Computed values

At the r²SCAN, static, by perturbation theory level, Ba3Ge4Ta6O26 (P-62m) shows a powder-averaged static d of 0.02 pm/V and a largest static d for like polarisations of 0.03 pm/V.

At the r²SCAN+rVV10 level, IrAsSe (No. 31) shows an energy of formation of -0.59 eV per atom.

According to r²SCAN+rVV10, Ag2MnZrS4 (No. 6) has a volume of 20.4 Å³ per atom.

According to r²SCAN, for one domain at 0 K, ZnGaON (P3m1) has a size of the longitudinal piezoelectric coefficient d along c of 5.4 pC/N.

Experimentally, CuI (F-43m) has a hole mass of 1.4 m_e (from emission band temperature shift, exciton-electron collision emission). According to r²SCAN+D4, averaged at 300 K, CuI (No. 129) has a mean hole mass of 0.80 mₑ.

According to PBEsol, at 300 K with vibrations, Y2Cu (Pnma) has a volume at 300 K with vibrations by PBEsol of 23.95 Å³ per atom.

According to r2SCAN, ZrZnAl2 (No. 123) has a density of 5.23 g/cm³, a cohesive energy of 4.10 eV/atom and a states at Fermi level of 0.234 per eV per atom.

According to r2SCAN, U2NiGa6 (No. 225) has a density of 9.74 g/cm³, an energy above competing phases of -16 meV/atom, a cohesive energy of 4.07 eV/atom and a states at Fermi level of 0.43 per eV per atom.

At the HSE06 level, PdP8 (C2/m) shows a calculated band gap of 0.45 eV.

At the r2SCAN level, CaTl2Sn (No. 123) shows an energy of formation of -0.31 eV per atom.

At the PBE level, ScMgPtGa (F-43m) shows a volume of 16.9 Å³ per atom.

According to r²SCAN+rVV10, for the best-conducting or the mean polarisation, trigonal PtBi2 (No. 157) has an energy of the lowest plasmon for the best-conducting or the mean polarisation of 13.85 eV.

According to r²SCAN+rVV10, TlLa2CuTe4 (No. 63) has a volume of 33.7 Å³ per atom.

At the PBE level, Sn2TeS (No. 26) shows a volume of 30.3 Å³ per atom.

According to r²SCAN+rVV10, LiSbSi2O6 (C2/c) has a density of 4.09 g/cm³ and a cohesive energy of 5.66 eV/atom.

According to r²SCAN+rVV10, Ge2Sb2TeSe2S2 (No. 164) (remark: without LO-TO splitting) has a top optical phonon of 261 cm⁻¹.

According to Boltzmann equation in r²SCAN, Cs4MgBr6 (No. 167) (temperature: 300) has a mean lattice thermal conductivity in r2SCAN at 300 K of 0.28 W/(m K), a lattice thermal conductivity in its worst direction at 300 K by the Boltzmann equation in r2SCAN of 0.25 W/(m K), a ratio of the best direction's lattice thermal conductivity to the worst's at 300 K by the Boltzmann equation in r2SCAN of 1.38, a mean width of the phonons, as a share of their frequency, at 300 K by the Boltzmann equation in r2SCAN of 6.8 % and a share of the lattice thermal conductivity that is tunnelling between modes at 300 K by the Boltzmann equation in r2SCAN of 38 %.

At the r²SCAN+D4 level, CuC4N3 (P21) shows an energy of formation of 0.46 eV per atom.

In the lab, TlAsTe2 (amorphous) shows an optical gap of 0.62 eV (300 K). According to HSE06 with spin-orbit coupling, TlAsTe2 (P2/c) has a calculated band gap of 0.54 eV.

At the PBEsol level, Zr2Be3Si (No. 187) shows a resistivity at 300 K of 23.4 μΩ cm.

According to HSE06, Ba3Hf3O6(BO3)2 (No. 189) has a calculated band gap of 5.30 eV.

According to r2SCAN, BiSb2Te (R-3m) has an energy of formation of 0.07 eV per atom.

At the HSE06, on the structure from r²SCAN, of the electrons alone, at long wavelengths level, Cs6W2MoO12 (Fddd) shows a refractive index in HSE06 of 1.575 and a birefringence in HSE06 of 0.033.

At the HSE06 level, CaTiN2 (No. 122) shows a calculated band gap of 3.78 eV.

At the PBEsol, harmonic level, ZrGeSi (No. 63) (element: Ge) shows a lowest optical phonon at Γ (negative if imaginary) by PBEsol of 117 cm⁻¹, a highest phonon at Γ without the LO shift by PBEsol of 422 cm⁻¹, a lowest phonon among the waves that double the cell (negative if imaginary) by PBEsol of 73 cm⁻¹, a most imaginary phonon (negative, or 0 if there is none) by PBEsol of 0 cm⁻¹, a top of the phonon spectrum by PBEsol of 428 cm⁻¹ and a mean phonon frequency by PBEsol of 216 cm⁻¹.

According to r2SCAN, Hf3Mo2Ga3H (P63/mcm) has a density of 11.13 g/cm³, an energy above competing phases of 26 meV/atom, a cohesive energy of 5.04 eV/atom and a states at Fermi level of 0.64 per eV per atom.

According to PBEsol, Ni4PtGaAs (No. 123) has a logarithmic mean energy of the phonons that couple of 12.9 meV and a product of λ and the phonons' mean square energy of 27 meV².

When BN (hexagonal layered (hBN), P63/mmc) is measured, the size of the birefringence is 0.9 (single crystal, at 250 nm, optically negative, imaging spectroscopic ellipsometry). According to crystal optics for second-harmonic generation (r²SCAN's bands, shifted to HSE06's gap), r-BN (No. 160) (wavelength: 532) has a walk-off of the best phase-matched direction at 532 nm of 20.3 degrees, a birefringence at 532 nm of 0.503 and a shortest phase-matched harmonic of 228 nm.

According to r2SCAN, CaPtSi3 (No. 35) has a volume of 18.5 Å³ per atom.

At the HSE06 level, HfSnN2 (No. 129) shows a volume of 15.3 Å³ per atom.

According to r²SCAN, from the optical spectrum, YSc2Te3 (P63/mmc) has a plasma energy of the free electrons of 3.26 eV.

At the r2SCAN level, Er3CuSiS7 (No. 173) (remark: without LO-TO splitting) shows a top optical phonon of 559 cm⁻¹.